Calculated properties

WC run on AgInSTe (I212121, no. 24), Al substitutional on In, 1 in every 8 substituted (remark: doubtful: it includes the strain energy of another functional's geometry) finished: ΔE_sub = -0.78 eV
DFT-PBEsol run on V2PdAuS4 (P-3m1, no. 164) finished: electronic DOS in a window of about ±0.4 eV centered on the Fermi energy = 0.389 states/eV per atom
DFT-PBEsol run on Ti4Nb4Rh (I4/mmm, no. 139), neutral vacant Ti site, 27-atom simulation cell finished: electronic DOS in a window of about ±0.4 eV centered on the Fermi energy = 1.293 states/eV per atom
DFT (LDA) run on Ag5In4 (P-1, no. 2), neutral vacant In site (next to 9 Ag and 3 In), In-rich case, periodic cell with 36 atoms (remark: doubtful: it includes the strain energy of another functional's geometry) finished: formation energy = 0.89 eV
PBEsol+D3(BJ) run on ordered Mg0.5Cd0.5S0.75Se0.25 (Cm, no. 8), (010) slab, slab thickness = 8.2 Å finished: EA = 3.85 eV
DFT-HSE06 run on TiGeO4 (I-4m2, no. 119) finished: cell volume per atom = 10.9 Å³ per atom
DFT-HSE06 run on Ca2H3Br (P-3m1) finished: theoretical E_g = 2.55 eV
DFT-r2SCAN run on PdAg3 (Pmmn, no. 59), (100) slab, slab thickness = 11.6 Å finished: surface energy σ = 1.04 J/m2
MACE-MPA-0 (machine-learned potential) run on Ti6PtSn (Pm-3, no. 200), Au substitutional on Pt, 1 in every 4 substituted finished: ΔE_sub = 1.24 eV
LMBJ run on chalcopyrite zinc silicon phosphide, Rh substitutional on Si, doped with 12.5% rhodium finished: theoretical maximum gap around the Fermi energy = 0.518 eV, theoretical ε(lowest unoccupied) − ε(highest occupied) = 0.000 eV [measured: undoped ZnSiP2 (chalcopyrite, I-42d): band gap 2.07 eV (pseudodirect)]
DFT (LDA) run on Sr6SiSn2 (P31m), neutral Sr vacancy (11-fold site), 27-atom cell, from the pure elements (remark: doubtful: it includes the strain energy of another functional's geometry) finished: formation energy = 1.99 eV
r2SCAN+D3(BJ) run on TiWO3 (C2/m), (100) surface, 10.4 Å film finished: workfunction = 4.05 eV
DFT-r2SCAN run on Ru6Co6Cu3Ni (Fmm2, no. 42) finished: magnetic moment per atom = 1.01 Bohr magnetons per atom
DFT-r2SCAN run on BeZnTe2 (Cm, no. 8), Al substitutional on Zn (site 2 of 2), 1 in every 8 substituted finished: ΔE_sub = 1.73 eV
SCAN run on Pb4SnSe4Te (Cm, no. 8), neutral vacant Pb site (site 4 of 4), pure-element reservoirs, 30-atom supercell (remark: doubtful: it includes the strain energy of another functional's geometry) finished: formation energy = 1.74 eV
r2SCAN-L run on V12Al3Ge (Pmmm, no. 47) finished: electronic DOS in a window of about ±0.4 eV centered on the Fermi energy = 1.346 states/eV per atom
DFT-PBEsol run on PdCu5Zn6 (Cmmm), (010) surface, 17.2 Å film finished: electronic DOS in a window of about ±0.2 eV centered on the Fermi energy = 0.320 states/eV per atom
SG4 run on Mo2CoNi2Si4 (P-3m1, no. 164), (10-10) slab, slab thickness = 9.8 Å finished: electronic DOS in a window of about ±0.2 eV centered on the Fermi energy = 0.713 states/eV per atom
DFT-PBEsol run on perovskite YVO3 (Pnma, no. 62), (100) slab, slab thickness = 8.4 Å finished: workfunction = 3.37 eV
DFT-HSE06 run on aragonite calcium carbonate, (001) slab, slab thickness = 7.9 Å finished: theoretical E_g = 5.49 eV
PET-OMAD-S+D3(BJ) (machine-learned potential) run on Bi7SbS12 (Pm) finished: E_form = -0.53 eV per atom
DFT (LDA) run on ordered Cd0.5Zn0.5SnAs2 (I-4, no. 82), neutral Sn-on-As antisite, pure-element reservoirs, 40-atom supercell (remark: doubtful: it includes the strain energy of another functional's geometry) finished: formation energy = 0.81 eV
DFT (LDA) run on Au13Ag3 (Amm2, no. 38), Cu substitutional on Ag (next to 2 Ag and 10 Au), 1 in every 6 substituted (remark: doubtful) finished: electronic DOS in a window of about ±0.4 eV centered on the Fermi energy = 0.269 states/eV per atom
DFT-r2SCAN run on MgZn2Te3 (Cmc21, no. 36), (110) slab, slab thickness = 12.8 Å finished: surface energy σ = 0.29 J/m2
BEEF-vdW run on Zr2Ru3PdSi3 (Amm2) finished: electronic DOS in a window of about ±0.4 eV centered on the Fermi energy = 0.602 states/eV per atom
PET-MAD-S 1.6 (machine-learned potential) run on Ti5MoCo4 (P4/mmm), neutral Ti vacancy (site 1 of 3), 40-atom cell, from the pure elements finished: formation energy = 2.30 eV
DFT-r2SCAN run on ScPd2In7 (I4/mmm, no. 139), (100) slab, slab thickness = 4.5 Å finished: surface energy σ = 0.89 J/m2
optPBE-vdW run on Ag7Cu3 (P4mm), (110) surface, 8.0 Å film (remark: doubtful) finished: electronic DOS in a window of about ±0.2 eV centered on the Fermi energy = 0.245 states/eV per atom
vdW-DF3-opt2 run on K3Sb2 (C2/c, no. 15), (110) slab, slab thickness = 12.9 Å (remark: doubtful: it includes the strain energy of another functional's geometry) finished: surface energy σ = 0.28 J/m2
DFT (LDA) run on Lu2SnCl2 (P-3m1, no. 164) finished: electronic DOS in a window of about ±0.2 eV centered on the Fermi energy = 0.277 states/eV per atom
DFT-PBEsol run on Y3ScIr4 (P4/mmm) finished: cell volume per atom = 18.6 Å³ per atom
DFT-HSE06 run on Pb2SSe (P4/nmm), neutral Se-on-S antisite, 32-atom cell finished: theoretical maximum gap around the Fermi energy = 0.745 eV, theoretical ε(lowest unoccupied) − ε(highest occupied) = 0.745 eV [measured: undoped PbS0.5Se0.5 (alloy, Fm-3m): band gap 0.33 eV (300 K)]